Calculated properties

DFT-PBEsol gives MgCd2Sn2Se5 in R3m, No. 160 (remark: without LO-TO splitting) a highest phonon wavenumber at q = 0 (without LO–TO splitting) of 242 cm⁻¹. AM05 predicts that inverse perovskite Sr3PbO (remark: without LO-TO splitting) has a highest phonon wavenumber at q = 0 (without LO–TO splitting) of 249 cm⁻¹. DFT-r2SCAN predicts that Ca3YLu2Ir6 in Cmmm, No. 65 (remark: without LO-TO splitting) has a highest phonon wavenumber at q = 0 (without LO–TO splitting) of 256 cm⁻¹. DFT-HSE06 predicts that NbCoGe in P63mc, No. 186 (remark: without LO-TO splitting) has a highest phonon wavenumber at q = 0 (without LO–TO splitting) of 316 cm⁻¹. DFT-PBEsol gives gahnite (zinc aluminate) (remark: without LO-TO splitting) a highest phonon wavenumber at q = 0 (without LO–TO splitting) of 751 cm⁻¹. In experiments on it, the highest zone-centre phonon is 758 cm⁻¹ (single crystal, Raman). DFT-r2SCAN gives LuBiO2S in P3m1, No. 156 (remark: without LO-TO splitting) a highest phonon wavenumber at q = 0 (without LO–TO splitting) of 459 cm⁻¹. PET-OMat-S (machine-learned potential) gives TaNb3CN3 in P4mm, No. 99 (remark: without LO-TO splitting) a highest phonon wavenumber at q = 0 (without LO–TO splitting) of 588 cm⁻¹. DFT-PBEsol gives MgRhPdGa in F-43m, No. 216 (remark: without LO-TO splitting) a highest phonon wavenumber at q = 0 (without LO–TO splitting) of 310 cm⁻¹. MACE-MPA-0 (machine-learned potential) predicts that Ca2PbSb2 in Immm, No. 71 (remark: without LO-TO splitting) has a highest phonon wavenumber at q = 0 (without LO–TO splitting) of 162 cm⁻¹. MACE-MPA-0+D3(BJ) (machine-learned potential) gives rhombohedral Sb2Te3 in R-3m (-1.6% uniaxial strain along [1-100]) (remark: without LO-TO splitting) a highest phonon wavenumber at q = 0 (without LO–TO splitting) of 175 cm⁻¹. Experimentally, unstrained Sb2Te3 (rhombohedral, R-3m) has a highest zone-centre phonon of 165 cm⁻¹ (Raman spectroscopy). SevenNet-0 (machine-learned potential) predicts that Hf4AgCu in P4/mmm, No. 123 (remark: without LO-TO splitting) has a highest phonon wavenumber at q = 0 (without LO–TO splitting) of 149 cm⁻¹. PET-MAD-S 1.6 (machine-learned potential) predicts that Sc2GeSe4 in Fd-3m, No. 227 (remark: without LO-TO splitting) has a highest phonon wavenumber at q = 0 (without LO–TO splitting) of 279 cm⁻¹. MACE-MPA-0 (machine-learned potential) gives K2MnCl4Br2 in I4/mmm, No. 139 ((001)-plane biaxial strain: +2.4%) (remark: without LO-TO splitting) a highest phonon wavenumber at q = 0 (without LO–TO splitting) of 318 cm⁻¹. DFT-r2SCAN predicts that Cr6N in P-31m (remark: without LO-TO splitting) has a highest phonon wavenumber at q = 0 (without LO–TO splitting) of 666 cm⁻¹. DFT-PBEsol gives NbAu2 in I4/mmm, No. 139 (remark: without LO-TO splitting) a highest phonon wavenumber at q = 0 (without LO–TO splitting) of 196 cm⁻¹. DFT-r2SCAN predicts that MgHg2WN4 in I-42m, No. 121 (remark: without LO-TO splitting) has a highest phonon wavenumber at q = 0 (without LO–TO splitting) of 871 cm⁻¹.